First-principles data

r²SCAN gives ThCoSb (P6₃mc) an atomic volume of 22.6 A^3/atom.
r2SCAN+rVV10 gives Ge2S3 (P-31m) an atomic volume of 24.4 A^3/atom.
r²SCAN gives Th₃RhAl₅ (P6̄2m) an atomic volume of 22.1 A^3/atom.
r2SCAN+rVV10 gives Cs₂AgAlP₂ (Ibam) an atomic volume of 26.8 A^3/atom.
r2SCAN+rVV10 gives Cs₂NaYH₆ (Fm3̄m) an atomic volume of 19.3 A^3/atom.
r²SCAN predicts that Li₄TcRhSi₂ (R3m) has an atomic volume of 13.3 A^3/atom.
r²SCAN gives scotlandite (PbSO₃) an atomic volume of 14.7 A^3/atom. In experiments on it, the volume is 14.77 Å³/atom (diffraction).
r²SCAN gives Au₂Be₂Pb (I4/mmm) an atomic volume of 17.2 A^3/atom.
r2SCAN+rVV10 predicts that Cs2VOF5 (Imm2) has an atomic volume of 23.9 A^3/atom.
r2SCAN+U predicts that CuNi₂FeO₄ (Cmmm) has an atomic volume of 9.5 A^3/atom.
r²SCAN gives rock-salt ScAs an atomic volume of 20.5 A^3/atom. In the lab, ScAs (Fm-3m) shows a volume of 20.39 Å³/atom (diffraction).
r²SCAN predicts that Li2PtGa (P42/mmc) (no spin) has an atomic volume of 13.7 A^3/atom. In the lab, Li2PtGa (F-43m) shows a volume of 13.97 Å³/atom (diffraction).
r2SCAN+rVV10 predicts that Li2ZrN2 (P-3m1) has an atomic volume of 10.0 A^3/atom.
HSE06+D3 predicts that Sb₂O₃ (P2₁/m) has an atomic volume of 16.1 A^3/atom. When Sb2O3 (Fd-3m) is measured, the volume is 17.10 Å³/atom (diffraction).
r2SCAN+rVV10 predicts that HgTeO₄ (P2/c) has an atomic volume of 13.9 A^3/atom.
r²SCAN gives LaC₈ (Fmmm) an atomic volume of 11.1 A^3/atom.
r²SCAN gives NaCa₃N (P3m1) an atomic volume of 29.9 A^3/atom.
PBEsol gives ScHfCuZn (P4mm) an atomic volume of 17.0 A^3/atom.
r²SCAN gives ZrTc (Pm3̄m) an atomic volume of 17.6 A^3/atom.
r²SCAN gives LiLuAu₂ (Fm3̄m) an atomic volume of 18.9 A^3/atom.
r²SCAN predicts that LiMgOs₂Si₂ (P4mm) has an atomic volume of 16.5 A^3/atom.
PBEsol predicts that Li₂CaSiO₄ (Pc) has an atomic volume of 11.6 A^3/atom. As measured, Li2CaSiO4 (I-42m) has a volume of 10.33 Å³/atom (diffraction).
r²SCAN gives TlTaBr₅Cl₃ (P1) an atomic volume of 31.6 A^3/atom.
r²SCAN predicts that omeiite (OsAs₂) (Pnnm) has an atomic volume of 17.1 A^3/atom. Experimentally, it has a volume of 16.82 Å³/atom (diffraction).